Within DFT-PBEsol, triclinic TaVO5 (space group P-1) is found to have a volume of 11.0 Å³/atom. Experimentally, TaVO5 (Pnma) has a volume of 16.19 Å³/atom (diffraction).

rhombohedral SnSi4Ge5 (space group R3m) was studied in PET-MAD-S 1.6 (machine-learned potential), where its volume equals 22.8 Å³/atom.

trigonal Co6N (space group P-31m) was studied in DFT (LDA), where its volume equals 9.4 Å³/atom.

cubic Y3ScS4 (space group Pm-3m) was studied in PET-OMAD-S (machine-learned potential), where its volume equals 19.6 Å³/atom.

orthorhombic Ag2ZnGa (space group Cmmm) was studied in MACE-MPA-0 (machine-learned potential), where its volume equals 16.9 Å³/atom.

orthorhombic VCrPt4 (space group Pmmm) was studied in DFT-r2SCAN (remark: doubtful), where its volume equals 14.6 Å³/atom.

tetragonal Tl2AlGaS4 (space group I-42m) was studied in DFT (LDA), where its volume equals 22.8 Å³/atom.

tetragonal TaZnAl2 (space group I4/mmm) was studied in DFT-r2SCAN, where its volume equals 15.6 Å³/atom.